Calculations on orthorhombic Hf2ZrVN4 (Pmmm) with PBEsol yield an average volume per atom of 10.9 Å³/atom.

Calculations on rhombohedral GaB3N3As (R3m) with BEEF-vdW yield an average volume per atom of 9.4 Å³/atom.

Calculations on tetragonal tin(IV) oxide (P42/nmc) with BEEF-vdW yield an average volume per atom of 12.1 Å³/atom. Experimentally, SnO2 (P42/mnm) has a volume of 11.97 Å³/atom (diffraction).

Calculations on cubic Sr2Rh (Fm-3m) with PBEsol yield an average volume per atom of 31.0 Å³/atom.

With PBEsol+D3, we obtain for monoclinic NaLiSrBr4 (Cm) an average volume per atom of 28.7 Å³/atom.

Calculations on tetragonal SrCa2LiN (P4/mmm) with r2SCAN yield an average volume per atom of 26.7 Å³/atom.

Calculations on Mg4LaY (F-43m) with HSE06 yield an average volume per atom of 27.3 Å³/atom.

Calculations on tetragonal Ca2AlO4 (I4/mmm) with SevenNet-0 (machine-learned potential) yield an average volume per atom of 11.8 Å³/atom.